DFT results

1. BiSnLi2 (Fm-3m, no. 225): r2SCAN+rVV10 net magnetic moment 0.00 μB/atom
2. CeKIO6 (P312, no. 149): r2SCAN+rVV10 density 4.36 g/cm³, energy above competing phases 131 meV/atom, cohesive energy 4.36 eV/atom
3. antiperovskite Sr3GeO (Pnma, no. 62): r2SCAN+rVV10 volume 25.4 Å³/atom; vs experiment: volume 25.73 Å³/atom (diffraction)
4. Ba3GeTeS4 (R3m): r2SCAN meta-GGA formation energy -1.72 eV/atom
5. Co2LaSiB (I4mm, no. 107): r2SCAN meta-GGA formation energy -0.49 eV/atom
6. Ge2ON2 (Cmc21), gap: HSE06, wavelength: 589, thickness: 500: r2SCAN+rVV10 with independent particles and HSE06's gap, where absorption reaches 1 per μm (remark: by direct transitions alone, 0.27 eV above the indirect gap) photon energy at which absorption reaches 1 per μm 4.75 eV
7. AlNa2BS4 (C2/c, no. 15): HSE06 hybrid DFT theoretical least direct gap 4.00 eV
8. PbNaF3 (P63, no. 173): r2SCAN meta-GGA shear modulus 18.3 GPa, Young's modulus 44.9 GPa
9. LuSrTe2 (R-3m, no. 166): r2SCAN meta-GGA formation energy -1.62 eV/atom
10. potassium tetrachloropalladate(II) (K2PdCl4) (P4/mmm, no. 123): r2SCAN, of the electrons alone, at long wavelengths birefringence 0.152
11. ZnSr2P2 (Pmmn, no. 59): r2SCAN meta-GGA net magnetic moment 0.00 μB/atom
12. potassium ditelluride (K2Te2) (P-62m, no. 189): r2SCAN+rVV10 with independent particles and HSE06's gap, where absorption reaches 1 per μm (remark: by direct transitions alone, 2.01 eV above the indirect gap) photon energy at which absorption reaches 1 per μm 2.97 eV
13. Tl3SbS3 (R3m, no. 160): HSE06 hybrid DFT theoretical band gap 2.05 eV; vs experiment: band gap 1.48 eV (direct)
14. Mn2F5 (P-1, no. 2): r2SCAN+U bulk modulus 68 GPa
15. Na2Ti2As2H (I4/mmm): anisotropic Eliashberg theory in PBEsol superconducting temperature by anisotropic Eliashberg theory 0.0 K
16. ScHf3B2N3 (P3m1): PBEsol, fully quasi-harmonic mean linear thermal expansion at 300 K in the full quasi-harmonic approximation by PBEsol 6.3 10⁻⁶/K